Computed values

Within HSE06, sodium wolframate (Na2WO4) (space group I-42m, No. 121) is found to have a volume per atom of 19.2 Å³ per atom. In the lab, Na2WO4 (Fd-3m) shows a volume of 13.59 Å³/atom (298 K, diffraction).
SrPb4Se2S3 (space group Immm) was studied in HSE06, where its volume per atom equals 28.0 Å³ per atom.
Within HSE06, Ba4CuAu intermetallic (space group P2/m, No. 10) is found to have a volume per atom of 42.2 Å³ per atom.
Within r2SCAN, triiron aluminide (Fe3Al) (space group Fm-3m, No. 225) (-1% biaxial strain parallel to (001)) is found to have a volume per atom of 12.3 Å³ per atom.
Within optPBE-vdW, As2OS2 (space group Cmc21, No. 36) is found to have a volume per atom of 21.0 Å³ per atom.
Sc4BiSb3Te4 (space group I4mm, No. 107) was studied in OFR2, where its volume per atom equals 26.9 Å³ per atom.
yttrium scandium indium nitride (YScIn2N4) (space group I4/mmm, No. 139) (at p = 16 GPa) was studied in HSE06, where its volume per atom equals 11.9 Å³ per atom.
Within r2SCAN, Hf3ZrC2N2 (space group P-6m2, No. 187) is found to have a volume per atom of 12.2 Å³ per atom.
MoN2 (space group P-6m2) was studied in B1WC, where its volume per atom equals 9.2 Å³ per atom.
Within PBEsol, SrCaAuSb (space group I-4m2) is found to have a volume per atom of 27.4 Å³ per atom.
silver strontium antimonide (Ag4SrSb2) (space group R-3m, No. 166) was studied in HSE06, where its volume per atom equals 23.8 Å³ per atom. Measurements on it find a volume of 23.19 Å³/atom (295 K, diffraction).
Within PBEsol+D3, CuAu-ordered Ga2AsP is found to have a volume per atom of 21.4 Å³ per atom.
Within PBEsol, strontium yttrium silver sulfide (Sr2YAgS4) (space group P2/m, No. 10) is found to have a volume per atom of 23.4 Å³ per atom.
Within LDA, Sr4As2BrI (space group R-3m, No. 166) is found to have a volume per atom of 32.0 Å³ per atom.
Cs3AuIBr (space group Imm2, No. 44) was studied in r2SCAN+SOC, where its volume per atom equals 52.1 Å³ per atom.
BaPbMgO2Br2 (space group Cm) was studied in SevenNet-l3i5 (machine-learned potential), where its volume per atom equals 24.7 Å³ per atom.